Calculated properties

| formula | space group | case | experimental value | theory | remark | result |
|---|---|---|---|---|---|---|
| trigonal CoPtNi | P3m1 | (11-20) in-plane biaxial strain of +1.5% | - | DFT (PBEsol) | - | density of states within about 0.2 eV of the Fermi level 1.202 states/eV per atom; mean Fermi velocity 3.201 10⁵ m/s; spin polarisation near the Fermi level -70.82 %; largest spin moment on one atom 1.840 μB; energy relative to the unstrained cell 7.788 meV/atom; mean in-plane stress, positive in tension 6.671 GPa |
| tetragonal Lu4CuIn3 | P4/mmm | (001) plane strained biaxially by +2.4%, remaining dimensions unchanged | - | SG4 | doubtful | density of states within about 0.2 eV of the Fermi level 0.697 states/eV per atom |
| B5N2Sb3 | Cm | - | - | r2SCAN meta-GGA | - | density of states within about 0.2 eV of the Fermi level 0.092 states/eV per atom |
| monoclinic PtAuIn3 | P2/m | - | - | r2SCAN meta-GGA | - | density of states within about 0.2 eV of the Fermi level 0.289 states/eV per atom |
| rhombohedral Sc2AsTe | R-3m | +3% axial strain along [11-20] at fixed cross-section | - | DFT (PBEsol) | - | density of states within about 0.2 eV of the Fermi level 0.482 states/eV per atom; mean Fermi velocity 4.539 10⁵ m/s; energy relative to the unstrained cell 8.338 meV/atom; uniaxial stress, positive in tension 3.941 GPa |
| rhombohedral C2GeSi | R3m | (0001) in-plane biaxial strain of -2% | - | GFN1-xTB (tight binding) | - | density of states within about 0.2 eV of the Fermi level 0.270 states/eV per atom |
| trigonal Au5Ag4Bi | P3m1 | - | - | DFT (PBEsol) | - | density of states within about 0.2 eV of the Fermi level 0.301 states/eV per atom |
| cubic ScTaMoIr | F-43m | keeping the TiTaMoIr lattice | - | DFT-LDA | - | density of states within about 0.2 eV of the Fermi level 0.899 states/eV per atom; mean Fermi velocity 3.448 10⁵ m/s |
| hexagonal Gd3O | P6322 | - | - | r2SCAN meta-GGA | - | density of states within about 0.2 eV of the Fermi level 0.584 states/eV per atom; spin polarisation near the Fermi level 44.65 %; shear modulus (Hill average) 33.16 GPa; Young's modulus (Hill average) 85.04 GPa; elastic constant C11 110.5 GPa; elastic constant C12 52.14 GPa |
| monoclinic Pd8TeSe | C2 | (001) in-plane biaxial strain of +2% | - | HSE06 hybrid DFT | - | density of states within about 0.2 eV of the Fermi level 0.456 states/eV per atom |
| cubic BaPdZn3 | Pm-3m | - | - | LDA+SOC | - | density of states within about 0.2 eV of the Fermi level 0.541 states/eV per atom |
| B8 aluminum arsenide | - | +2% [0001] uniaxial strain | - | DFT (PBEsol) | - | density of states within about 0.2 eV of the Fermi level 0.238 states/eV per atom; mean Fermi velocity 6.093 10⁵ m/s; uniaxial stress, positive in tension 2.300 GPa |
| antiperovskite Lu3AlC | Pm-3m | - | - | r2SCAN meta-GGA | - | density of states within about 0.2 eV of the Fermi level 0.123 states/eV per atom |
| tetragonal MoZn4Cd2 | I4/mmm | - | - | r2SCAN+rVV10 | doubtful: the average over energy may be far from the value at the Fermi level itself, and can even change the other way | density of states within about 0.2 eV of the Fermi level 0.612 states/eV per atom |
| tetragonal TiNb4 | I4/m | under 6 GPa pressure | - | DFT-LDA | - | density of states within about 0.2 eV of the Fermi level 1.569 states/eV per atom |
| orthorhombic PdPb | Cmcm | - | - | WC | - | density of states within about 0.2 eV of the Fermi level 0.517 states/eV per atom; mean Fermi velocity 8.050 10⁵ m/s |
| Cr3Si-type Nb3Sb | - | +2% [001] uniaxial strain | - | TPSS | - | density of states within about 0.2 eV of the Fermi level 0.547 states/eV per atom; energy relative to the unstrained cell 6.535 meV/atom; uniaxial stress, positive in tension 5.610 GPa |
| C40 TaSi2 | P6422 | - | shear modulus 151 GPa (295 K, resonant ultrasound spectroscopy), Young's modulus 359 GPa (295 K, resonant ultrasound spectroscopy), C11 375.3 GPa (resonant ultrasound spectroscopy), C12 78.4 GPa (resonant ultrasound spectroscopy), C13 90.1 GPa (resonant ultrasound spectroscopy) | r2SCAN meta-GGA | - | density of states within about 0.2 eV of the Fermi level 0.328 states/eV per atom; shear modulus (Hill average) 156.1 GPa; Young's modulus (Hill average) 370.1 GPa; elastic constant C11 382.3 GPa; elastic constant C12 75.71 GPa; elastic constant C13 93.21 GPa |
| Cu2Al3 | P-3m1 | +2.4% uniaxial strain along [1-100], other dimensions held | - | HSE06 hybrid DFT | - | density of states within about 0.2 eV of the Fermi level 0.201 states/eV per atom |
| trigonal Fe7Ni2 | P-3m1 | (0001) in-plane biaxial strain of +1.2% | - | r2SCAN meta-GGA | - | density of states within about 0.2 eV of the Fermi level 0.612 states/eV per atom; spin polarisation near the Fermi level -54.26 %; largest spin moment on one atom 3.040 μB; orbital moment of the most magnetic element 0.049 μB; energy relative to the unstrained cell 3.936 meV/atom; mean in-plane stress, positive in tension 4.509 GPa |
| tetragonal Co2Pt2PdNi | P4mm | (001) in-plane biaxial strain of -1.5% | - | r2SCAN meta-GGA | - | density of states within about 0.2 eV of the Fermi level 0.874 states/eV per atom; spin polarisation near the Fermi level -66.16 %; largest spin moment on one atom 2.195 μB |
| orthorhombic trinickel aluminide (Ni3Al) | Cmmm | - | - | LDA+SOC | - | density of states within about 0.2 eV of the Fermi level 0.887 states/eV per atom |
| FeRuPt4Ni4 | P4mm | - | - | mBEEF | - | density of states within about 0.2 eV of the Fermi level 0.905 states/eV per atom; spin polarisation near the Fermi level -42.60 %; largest spin moment on one atom 3.101 μB |
| tetragonal In3PBi2 | P4/mmm | - | - | LAK | - | density of states within about 0.2 eV of the Fermi level 0.476 states/eV per atom |